WC run on Sn₂BaTe₃ (P3̄m1), P3m1-type order, 33% pairs of dissimilar atoms (remark: doubtful: it includes the strain energy of another functional's geometry) finished: formation energy per atom = -0.73 eV per atom
r2SCAN run on PbGaKS₄ (I4̄), at the lattice parameters of KGaSnS₄ finished: calculated Eg^dir = 2.158 eV
PET-OMat-S (machine-learned potential) run on AlCu₄ (P2₁3), +2% (001) biaxial strain finished: volume = 12.7 Å3/atom
optB88-vdW run on CClF3 (Cmc21) finished: volume = 14.5 Å3/atom
EAM (force field) run on TaTi (Pmmn) finished: modulus of rigidity (Hill average) = 48.25 GPa, VRH-averaged elastic modulus E = 130.0 GPa, Poisson's ratio from the Hill-averaged bulk and shear moduli = 0.347, polycrystalline longitudinal elastic wave velocity vl = 4.410 km s⁻¹, speed of sound (shear waves, polycrystal) = 2.133 km s⁻¹, Debye temperature from elastic constants = 272.8 K
r2SCAN run on scheelite hafnium germanate finished: median of the optical transition energies = 10.15 eV
r2SCAN run on Cu₄AgTa (F4̄3m) finished: volume = 13.2 Å3/atom
MS1 run on SnAlFe (I4mm) finished: electronic DOS in a window of about ±0.2 eV centered on the Fermi energy = 0.188 states/eV per atom, average Fermi velocity = 5.985 10⁵ m/s, spin polarization P close to the Fermi level = 85.75 %, largest single-site spin moment (m_max) = 1.258 Bohr magnetons
PBEsol run on NiBaC₂O₆ (R3̄m) (remark: not the ground state) finished: total magnetic moment per atom = 0.20 μ_B/atom
SCAN+rVV10 run on Ni₃PdFeRe₃ (P4mm) finished: electronic DOS in a window of about ±0.2 eV centered on the Fermi energy = 0.882 states/eV per atom, spin polarization P close to the Fermi level = -15.27 %, largest single-site spin moment (m_max) = 3.107 Bohr magnetons
PBEsol run on NaCaIrH6 (P4/nmm) finished: volume = 10.4 Å3/atom
PBEsol run on AgAlSe₂ (silver aluminum selenide) (P3m1) finished: volume = 20.9 Å3/atom [expt.: AgAlSe2 (I-42d): volume = 23.83 Å³/atom (diffraction)]
PBEsol+DMFT run on K2Li2CuPdS4 (Cm) finished: long-time d-shell moment in the paramagnet (maximum over sites) = 0.066 Bohr magnetons, largest equal-time local magnetic moment of any d shell = 0.787 Bohr magnetons, mass enhancement m*/m = 1.044
r2SCAN+SOC run on Ga₂Au₂Sr (P4/nmm), 3 GPa finished: electronic DOS in a window of about ±0.2 eV centered on the Fermi energy = 0.399 states/eV per atom
r2SCAN run on RuP (Pnma), at 12 GPa finished: longest P bond length in the first coordination shell = 2.677 Å, volumetric strain = -5.076 %
MN15-L run on Ag₃P₁₁ (Cm), +2% (100) biaxial strain finished: median of the optical transition energies = 4.558 eV